Simulation summary

- PtTi₄Al₅ (P4/m, #83), +2.4% uniaxial strain along [001]: r2SCAN volume 15.8 Å³ per atom
- Ta₄V₃CrFe₄ (P2/m, #10): PET-OMat-S (machine-learned potential) bulk modulus 197 GPa
- MoCo₄Al₅ (P4/mmm, #123), -1% biaxial strain in the (100) plane: MS-PBEl density of states within about 0.2 eV of the Fermi level 0.564 states/eV per atom
- ordered V₃Al₀.₅Ga₀.₅ (Amm2, #38), on the lattice of Ta6AlGa: LAK density of states within about 0.2 eV of the Fermi level 1.024 states/eV per atom
- Rb₂MnCl₆ (Fm3̄m, #225), spins parallel: BEEF-vdW net magnetic moment 0.33 μB per atom
- C₂₄H₂₀Si (P4̄2₁c, #114), +0.5% biaxial strain in the (110) plane: r2SCAN+D3(BJ) mean electron effective mass 1.88 electron masses
- Ag₄Sb (C2/m, #12): PBEsol formation energy 0.02 eV per atom
- LaFeSi₂ (Cmcm, #63): HSE06 density of states within about 0.2 eV of the Fermi level 0.345 states/eV per atom
- Sr₂MoO₅ (C2, #5): PBEsol formation energy -2.61 eV per atom
- NbWRu2Rh2 (Imm2): SevenNet-0 (machine-learned potential) lowest optical phonon at the zone centre (negative if imaginary) -82.20 cm⁻¹
- C₂₂H₁₄N₂ (P2₁/c, #14), at 1 GPa: HSE06+D3(BJ) volume 8.6 Å³ per atom [experiment: C22H14N2 (P21/c) at ambient pressure: volume 9.59 Å³/atom (293 K, diffraction)]
- VAu₄ (C2/m, #12), -1.6% biaxial strain in the (001) plane: PBEsol net magnetic moment 0.00 μB per atom [experiment: unstrained VAu4 (phase not stated): saturation moment per atom 0.166 μB (4.2 K, at 44 kOe, ordered by annealing under compression)]
- Al6AsN5 (P31m): r2SCAN theoretical smallest direct gap 3.480 eV
- SrMnNiGe₂ (F222, #22), I-4m2 order: HSE06 theoretical band gap 0.00 eV
- ordered CsRbHgP₀.₅As₀.₅ (Pm, #6): r2SCAN volume 40.9 Å³ per atom
- Na6H2ClF3 (Cm): SevenNet-0 (machine-learned potential) bulk modulus 25 GPa